Simulation summary

Calculations on MgZn2SSe2 (space group Imm2, no. 44) with PET-OMat-S+D3(BJ) (machine-learned potential) yield a mean atomic volume of 22.5 Å3/atom.
With vdW-DF-cx, we obtain for PtZn2Cu4 (space group I4/mmm, no. 139) a mean atomic volume of 13.9 Å3/atom.
Calculations on Zr4InC2Se (space group P-6m2, no. 187) with PBEsol yield a mean atomic volume of 17.0 Å3/atom.
With optB86b-vdW, we obtain for YAlIn2N4 (space group P-42m, no. 111) a mean atomic volume of 14.8 Å3/atom.
In the lab, unstrained CuC2NH2Br (P-1) shows a volume of 13.89 Å³/atom (120 K, diffraction). Calculations on CuC2NH2Br (space group P-1, no. 2) (biaxially strained by +2.4% in the (010) plane) with r2SCAN+D4 yield a mean atomic volume of 13.6 Å3/atom.
In experiments on LaPtSn (Pnma), the volume is 23.63 Å³/atom (diffraction). Calculations on LaPtSn (space group P-6m2, no. 187) with PET-MAD-S 1.6 (machine-learned potential) yield a mean atomic volume of 25.4 Å3/atom.
Experiment gives CaFeO2 (P4/mmm) a volume of 12.69 Å³/atom (diffraction). With PET-OMat-S (machine-learned potential), we obtain for CaFeO2 (space group C2/m) a mean atomic volume of 12.8 Å3/atom.
With MACE-MPA-0 (machine-learned potential), we obtain for AlSiP (space group R3m, no. 160) a mean atomic volume of 20.8 Å3/atom.